{"formula": "tetragonal BaCu2S2", "xc": "DFT (r2SCAN)", "formation enthalpy [eV/atom]": -1.12}
{"formula": "tetragonal CaC2", "sg": "I4/mmm, #139", "case": "under an applied pressure of 15 GPa", "xc": "DFT (PBE)", "remark": "doubtful", "directional harmonic mean hole mass ⟨1/mh*⟩⁻¹ [mₑ]": 2.068}
{"formula": "tetragonal NbW3", "sg": "P4/mmm, #123", "xc": "DFT (PBEsol)", "remark": "without LO-TO splitting", "highest phonon wavenumber at q = 0 (without LO–TO splitting) [cm⁻¹]": 262}
{"formula": "B2 YCu", "xc": "DFT (PBE)", "average volume per atom [A^3/atom]": 21.1}
{"formula": "epsilon-TiH2", "sg": "I4/mmm, #139", "xc": "DFT (PBEsol)", "DOS within ~0.2 eV of EF [states/eV per atom]": 0.379, "average vF [10⁵ m/s]": 2.498, "unscreened plasma energy averaged over polarisation directions [eV]": 3.182, "free-carrier plasma energy in the ab plane [eV]": 3.102, "Drude plasma frequency for light polarized along c [eV]": 3.336, "ρ × λ (directional average) [10⁻¹⁶ Ω m²]": 14.96}
{"formula": "rock-salt ScSe", "sg": "Fm-3m", "xc": "LDA (VWN)", "DOS within ~0.2 eV of EF [states/eV per atom]": 0.592, "average vF [10⁵ m/s]": 6.700}
{"formula": "cubic HfPtSi", "sg": "F-43m, #216", "xc": "GW (G₀W₀@PBE)", "calculated lowest direct bandgap [eV]": 2.731}
{"formula": "ZnLa", "sg": "Pm-3m", "case": "on the lattice of MgLa", "xc": "DFT-LDA", "calculated bandgap [eV]": 0.00, "measured": "unstrained ZnLa (B2, Pm-3m): band gap = 0 eV (a metal, no gap)"}
{"formula": "orthorhombic NbTi3N4", "sg": "Cmmm, #65", "xc": "DFT (r2SCAN)", "average volume per atom [A^3/atom]": 9.8}
{"formula": "In2AlP2As", "sg": "I-4m2", "xc": "DFT-LDA", "electron band mass [mₑ]": 0.08}
{"formula": "tetragonal CaPd2Si2", "sg": "I4/mmm, #139", "xc": "DFT (PBEsol)", "elastic stiffness coefficient c33 [GPa]": 193.8, "elastic stiffness coefficient c44 [GPa]": 55.60, "Hill-averaged Poisson ratio": 0.325, "longitudinal wave speed cL in a polycrystal [km/s]": 5.463, "isotropic aggregate VS [km/s]": 2.779, "Debye temperature ΘD from the average sound velocity [K]": 360.1}
{"formula": "cubic ordered LiZn0.75Cd0.25As", "sg": "P-43m, #215", "xc": "PET-OMAD-S (machine-learned potential)", "formation enthalpy [eV/atom]": -0.49}
{"formula": "tetragonal Ga2AsN", "sg": "P-4m2, #115", "xc": "DFT-LDA", "calculated bandgap [eV]": 0.00}
{"formula": "B2 CuZn", "case": "+1% equibiaxial strain in (111)", "xc": "DFT (PBE)", "ρλ figure of merit for basal-plane transport [10⁻¹⁶ Ω m²]": 7.360, "ρ × λ parallel to the c axis [10⁻¹⁶ Ω m²]": 7.273, "total energy per atom referenced to zero strain [meV per atom]": 1.691, "average in-plane stress (tensile positive) [GPa]": 2.222}
{"formula": "tetragonal TiCu", "sg": "P4/mmm, #123", "case": "lattice parameters set to TiAl values", "xc": "PW91", "calculated bandgap [eV]": 0.00}
{"formula": "A15 Nb3Sn", "sg": "Pm-3n", "xc": "DFT (PBEsol)", "DOS within ~0.2 eV of EF [states/eV per atom]": 1.420}
{"formula": "trigonal SbCuS2", "sg": "P3m1, #156", "xc": "revPBE", "lowest Γ-point phonon frequency excluding acoustic modes (imaginary reported as negative) [cm⁻¹]": 22.34}
{"formula": "antifluorite Rb2S", "sg": "Fm-3m, #225", "case": "-1.6% equibiaxial strain in (001)", "xc": "DFT (PBEsol)", "average volume per atom [A^3/atom]": 36.5, "measured": "unstrained Rb2S (Fm-3m): volume = 37.31 Å³/atom (diffraction)"}
{"formula": "CsCl-type MgAu", "xc": "PET-OMat-S (machine-learned potential)", "remark": "without LO-TO splitting", "highest phonon wavenumber at q = 0 (without LO–TO splitting) [cm⁻¹]": 188}
{"formula": "rhombohedral TiVC", "sg": "R3m, #160", "xc": "DFT (r2SCAN)", "theoretical density [g cm⁻³]": 5.118, "mean nearest-neighbour distance [angstrom]": 2.041, "cell parameter a [angstrom]": 3.000, "lattice parameter c [angstrom]": 13.84, "⟨dNN⟩ (V site, 3-fold coordination) [angstrom]": 2.005}
{"formula": "clausthalite (PbSe)", "xc": "GW (G₀W₀@PBEsol)", "calculated lowest direct bandgap [eV]": 0.588, "measured": "smallest direct gap = 0.29 eV (rocksalt, 300 K)"}
{"formula": "bcc Nb", "xc": "DFT-LDA", "average volume per atom [A^3/atom]": 17.4, "measured": "volume = 18.56 Å³/atom (diffraction)"}
{"formula": "trigonal ordered Sc0.5In0.5N", "sg": "P3m1, #156", "case": "-3% equibiaxial strain in (0001)", "xc": "MS2", "calculated bandgap [eV]": 1.48}
{"formula": "rock-salt SrS", "sg": "Fm-3m, #225", "xc": "DFT (r2SCAN)", "calculated bandgap [eV]": 2.90, "measured": "band gap = 4.3 eV (rock salt, indirect)"}
{"formula": "zinc-blende CdS", "sg": "F-43m, #216", "xc": "hybrid DFT (HSE06)", "calculated bandgap [eV]": 1.86, "measured": "band gap = 2.4 eV (zincblende, 300 K, direct)"}
{"formula": "B2 PdCu", "sg": "Pm-3m", "case": "+2.4% biaxial strain in the (001) plane, other dimensions held", "xc": "DFT (PBE)", "average vF [10⁵ m/s]": 3.668, "unscreened plasma energy averaged over polarisation directions [eV]": 5.456, "free-carrier plasma energy in the ab plane [eV]": 5.416, "Drude plasma frequency for light polarized along c [eV]": 5.536, "ρ × λ (directional average) [10⁻¹⁶ Ω m²]": 10.50, "ρλ figure of merit for basal-plane transport [10⁻¹⁶ Ω m²]": 10.57}
{"formula": "AlNi", "sg": "R-3m", "case": "on the lattice of AlCu", "xc": "DFT (PBE)", "DOS within ~0.2 eV of EF [states/eV per atom]": 0.478, "average vF [10⁵ m/s]": 5.525, "maximum site-projected spin moment [μB]": 0.000}
{"formula": "Ca3GeP", "sg": "Pm-3m", "xc": "PW91", "DOS within ~0.2 eV of EF [states/eV per atom]": 0.915, "isotropic shear modulus μ (Hill approximation) [GPa]": 22.15, "polycrystalline Young's modulus (Hill) [GPa]": 54.95, "elastic stiffness coefficient c11 [GPa]": 82.96, "elastic stiffness coefficient c12 [GPa]": 11.47, "elastic stiffness coefficient c44 [GPa]": 15.91}
{"formula": "tetragonal YTaO4", "sg": "I-4m2, #119", "xc": "DFT (PBEsol)", "remark": "without LO-TO splitting", "highest phonon wavenumber at q = 0 (without LO–TO splitting) [cm⁻¹]": 708, "measured": "YTaO4 (C2/c): highest zone-centre phonon = 825 cm⁻¹ (powder, Raman at room temperature)"}
{"formula": "cubic perovskite CsCaF3", "xc": "DFT (PBEsol)", "remark": "doubtful", "directional harmonic mean hole mass ⟨1/mh*⟩⁻¹ [mₑ]": 3.387}
{"formula": "cubic CaF2", "sg": "Fm-3m, #225", "case": "under an applied pressure of 4 GPa", "xc": "PET-OMAD-S (machine-learned potential)", "longitudinal wave speed cL in a polycrystal [km/s]": 7.159, "isotropic aggregate VS [km/s]": 3.822, "Debye temperature ΘD from the average sound velocity [K]": 544.7, "measured": "CaF2 (Fm-3m) at ambient pressure: longitudinal speed of sound = 6.8 km/s, transverse speed of sound = 3.68 km/s (273.1 K, Hill average of single-crystal constants), Debye temperature = 474 K (from Debye-type fit to thermal expansion)"}
{"formula": "cubic LiAg3Cl4", "sg": "Pm-3m, #221", "xc": "DFT (PBEsol)", "theoretical density [g cm⁻³]": 4.976, "mean nearest-neighbour distance [angstrom]": 2.701, "cell parameter a [angstrom]": 5.402, "average distance from Ag to its 6 nearest neighbors [angstrom]": 2.701, "average distance from Li to its 6 nearest neighbors [angstrom]": 2.701}